PET-MAD-S 1.6 (machine-learned potential) predicts that GeSi4C (space group Imm2) has an E_f of 0.25 eV/atom.
MEAM (force field) gives CoFe2 (space group Fmmm) (-3% biaxial strain in the (001) plane) an energy difference ΔE with respect to the unstrained lattice of 25.22 meV atom⁻¹ and an avg. in-plane stress (+ = tension) of -12.43 GPa.
SevenNet-0 (machine-learned potential) predicts that Ba2ZrTaO6 (space group P4/mmm) has a bulk elastic modulus of 155 GPa.
DFT (PBE) gives Mg7SiN6 (space group Ibam) (+0.8% biaxial strain in the (001) plane) an energy difference ΔE with respect to the unstrained lattice of 1.072 meV atom⁻¹ and an avg. in-plane stress (+ = tension) of 1.922 GPa.
SevenNet-0 (machine-learned potential) predicts that Cs2LiMnC6N6 (space group Fm-3m) (-1% uniaxial strain along [110]) has a V/N of 19.5 A^3/atom. As measured, unstrained Cs2LiMnC6N6 (Fm-3m) has a volume of 18.96 Å³/atom (diffraction).
MACE-MPA-0 (machine-learned potential) predicts that BaSrZrSnO6 (space group P42/m) (remark: without LO-TO splitting) has an ω_max(Γ) of 721 cm-1.
PBE+D3(BJ) predicts that InGaPSb (space group P3m1) (-2.4% biaxial strain in the (0001) plane) (remark: doubtful: so small a gap may close between the k-points) has a computed E_gap of 0.04 eV.
rev-vdW-DF2 predicts that In5Ga3Te8 (space group P3m1) has a V/N of 33.9 A^3/atom.